formula	symmetry	system	functional	remark	result	lab value
Ti$_2$Al$_2$WRu$_3$	P4mm	-	PBEsol	-	calculated band gap 0.00 eV	-
C$_{14}$H$_{14}$N$_4$O$_4$	P-1	+3% (001) biaxial strain	r2SCAN+D3(BJ)	-	calculated smallest direct gap 1.894 eV	-
Mg$_5$SeTe$_4$	I-4	-	GLLB-SC	-	hole mass (harmonic mean over directions) 0.552 m_e	-
MnNi2Al4	R-3m	-	r2SCAN	doubtful	formation energy -0.53 eV/atom	-
tetradymite-type Bi$_2$Te$_2$Se	-	uniaxial strain ∥ [11-20]: +1.5%	HSE06+D3	-	volume 32.7 Å³/atom	-
Sc$_2$ZrIn	P4/mmm	-	HSE12s	-	bulk modulus 76 GPa	-
CoAgCu$_3$	R3m	-2% (0001) biaxial strain	BEEF-vdW	-	volume 13.1 Å³/atom	-
Cs2SnCl3Br	I4mm	-	r2SCAN	-	hole mass (harmonic mean over directions) 0.226 m_e	-
Li$_2$NiPbO$_4$	P2/m	-	CHGNet 0.3.0 (machine-learned potential)	without LO-TO splitting	highest zone-center phonon 452 cm-1	-
carbon diselenide	Pa-3	under 0.5 GPa pressure	LDA	-	enthalpy relative to the Cmce structure 14.75 meV/atom	-
FrKLuAgCl6	F-43m	-	TM	-	volume 28.9 Å³/atom	-
VTi$_2$Si$_3$C$_6$	P3m1	uniaxial strain ∥ [11-20]: -1%	PBEsol	-	reflectance at 589 nm 42.25 %; refractive index at 589 nm 4.175; extinction coefficient at 589 nm 1.462; refractive index at 193 nm 1.942; extinction coefficient at 193 nm 1.664	-
C9H5N	P-1	+0.75% biaxial strain in the (001) plane	HSE06+D3(BJ)	-	calculated smallest direct gap 3.901 eV; hole mass (harmonic mean over directions) 2.789 m_e	-
GeZr$_2$C$_2$Sn	I-4m2	-	r2SCAN	-	density of states within about 0.2 eV of the Fermi level 0.457 states/eV per atom	-
Pt$_3$Ir$_2$Al	Cmmm	-	vdW-DF-cx	-	density of states within about 0.4 eV of the Fermi level 1.010 states/eV per atom	-
Ti$_3$Ni$_4$	R-3	-	MS0	-	density of states within about 0.4 eV of the Fermi level 0.739 states/eV per atom	-
GeSnTe$_2$	P4/mmm	-	WC	-	reflectance at 589 nm 75.31 %; refractive index at 589 nm 3.395; extinction coefficient at 589 nm 5.974; refractive index at 193 nm 1.481; extinction coefficient at 193 nm 2.106	-
silver aluminum selenide	Ibam	-	HSE06	doubtful: it relaxed to a cell whose proportions differ from the given one's by over 8%	volume 27.1 Å³/atom	AgAlSe2 (I-42d): volume 23.83 Å³/atom (diffraction)
B6As	R-3m	-	LDA	doubtful	hole mass (harmonic mean over directions) 0.783 m_e	-
PdNiCuSb	Pmmm	-	SevenNet-0 (machine-learned potential)	-	volume 14.9 Å³/atom	-
Ti$_2$Ru$_7$	Fmmm	uniaxial strain ∥ [001]: +1.5%	r2SCAN	-	density of states within about 0.2 eV of the Fermi level 1.209 states/eV per atom; energy relative to the unstrained cell 2.229 meV/atom; uniaxial stress, positive in tension 3.093 GPa	-
HfWMn$_4$	P-3m1	-	MACE-MPA-0 (machine-learned potential)	-	formation energy -0.21 eV/atom	-
Zr3PtNiCuAl3	P-6	-	EAM (force field)	-	shear modulus (Hill average) 19.67 GPa; Young's modulus (Hill average) 55.76 GPa; elastic constant C11 128.0 GPa; elastic constant C12 94.19 GPa; elastic constant C13 119.3 GPa; elastic constant C33 142.3 GPa	-
Au$_4$Ga$_3$Bi$_3$	P3m1	using the Au$_4$Ga$_3$Sb$_3$ cell parameters	PET-OMAD-S (machine-learned potential)	-	elastic constant C44 4.47 GPa; Poisson's ratio (Hill average) 0.460; longitudinal speed of sound in a polycrystal 3.046 km/s; transverse speed of sound in a polycrystal 0.827 km/s; elastic Debye temperature 100.9 K	-
PdAuCu$_2$In$_8$	I4/mmm	-	PBEsol	-	density of states within about 0.4 eV of the Fermi level 0.360 states/eV per atom	-
Cr$_3$W$_6$Re$_2$	C2/m	-	r2SCAN	-	formation energy 0.16 eV/atom	-
SrLa3Mg4	Cmmm	-	r2SCAN	-	volume 32.7 Å³/atom	-
Ag2GeTe3	Cmc21	-4.5% biaxial strain in the (100) plane, other dimensions held	HSE06	-	mean distance to the nearest neighbour 2.589 Å; shortest distance from Te to its first shell of neighbours 2.522 Å; longest distance from Te to its first shell of neighbours 2.748 Å	-
FeRu$_4$In$_5$	P4/mmm	-	r2SCAN	-	density of states within about 0.2 eV of the Fermi level 0.845 states/eV per atom; spin polarisation near the Fermi level -14.98 %; largest spin moment on one atom 2.730 μB	-
Li2MgC2O6	R-3	-	r2SCAN	-	electron effective mass 1.88 m_e	-
Zr$_3$O	R-3c	+3% (11-20) biaxial strain	r2SCAN	-	volume 18.4 Å³/atom	unstrained Zr3O (R-3c): volume 17.83 Å³/atom (diffraction)
Sc$_2$OsCu	P4/mmm	-	PBEsol	-	volume 16.4 Å³/atom	-